Formula & Symmetry & Case & Functional & Remark & Theoretical energy gap [eV] & observed \\
\hline
Sr$_2$TiSnO$_6$ & I4/m, #87 & - & optB88-vdW & - & 2.63 & - \\
10H-zinc sulfide & - & (10$\bar{1}$0)-plane biaxial strain: -1.5% & GGA-PBE & - & 2.06 & unstrained ZnS (zinc-blende, F-43m): band gap = 3.67 eV (298 K, direct, optical absorption) \\
Ba$_3$HfTi$_2$O$_9$ & Pmm2, #25 & - & PBE0 & - & 4.36 & - \\
ordered Cd$_{0.5}$Zn$_{0.5}$S & P$\bar{6}$m2, #187 & - & HSE06@PBE & - & 2.05 & - \\
B32 sodium thallide & - & (110)-plane biaxial strain: +2% & r²SCAN & - & 0.00 & - \\
AgCuAl$_2$ & P2/m, #10 & biaxially strained by +2.4% in the (001) plane, cell otherwise fixed & rev-vdW-DF2 & - & 0.00 & - \\
Al$_3$B$_5$N$_8$ & Cm, #8 & uniaxial strain ε = -2% along [100] & optB88-vdW & - & 3.34 & - \\
YScGaN$_3$ & P3m1, #156 & (0001)-plane biaxial strain: -1% & HSE & - & 1.87 & - \\
SbB$_3$N$_4$ & P$\bar{6}$m2, #187 & lattice fixed to that of AlB$_3$N$_4$ & r²SCAN & - & 0.00 & - \\
Cd$_3$S$_2$Se & Cm, #8 & (100)-plane biaxial strain: -0.75% & HSE06@PBE & - & 1.77 & - \\
K2AgF4 & I4/mmm & - & GGA-PBEsol & - & 0.00 & - \\
K$_3$GaO$_3$ & C2/m, #12 & - & HSE06@PBE & - & 4.44 & - \\
MgZn2O3 & Cm & -1.5% biaxial strain in the (001) plane & DFT-LDA & - & 1.56 & MgZn2O3 (alloy, P63mc): band gap = 3.99 eV (film, optical transmission) \\
TaVO4 & P-421m & - & GGA-PBE & - & 0.00 & - \\
PtZnGe$_2$ & Pnnm, #58 & - & GGA-PBE & - & 0.00 & - \\
SnGeSi4 & P3m1 & +1.5% uniaxial strain along [1-100] & GGA-PBE & doubtful: the gap is so narrow that the bands may be crossed or inverted & 0.08 & - \\
tetragonal dimolybdenum boride & I4/mcm, #140 & (001)-plane biaxial strain: +2% & r²SCAN & - & 0.00 & unstrained Mo2B (I4/mcm): band gap = 0 eV (a metal, no gap) \\
lutetium tantalate & P$\bar{4}$m2, #115 & under 4 GPa & AM05 & - & 1.81 & - \\
BaSrCd4Sb4 & P2/m & - & GGA-PBEsol & - & 0.00 & - \\
PbSb2O6-type calcium metaantimonate & - & - & HSE06@PBE & - & 4.64 & band gap = 5.0 eV (powder, optical) \\
ordered Sn$_{1.5}$Ge$_{0.5}$C & C222$_1$, #20 & - & GGA-PBEsol & - & 0.00 & - \\
zinc metasilicate & C2/m, #12 & (010)-plane biaxial strain: -2.4% & GGA-PBE & - & 2.97 & - \\
FeSi-type osmium monosilicide & - & (111)-plane biaxial strain: -1% & B3LYP & - & 1.49 & unstrained OsSi (cubic FeSi type, P213): band gap = 0.34 eV (300 K) \\
half-Heusler ZrCoBi & - & uniaxially strained by +1.5% along [110], zero transverse strain & B3LYP & - & 1.84 & - \\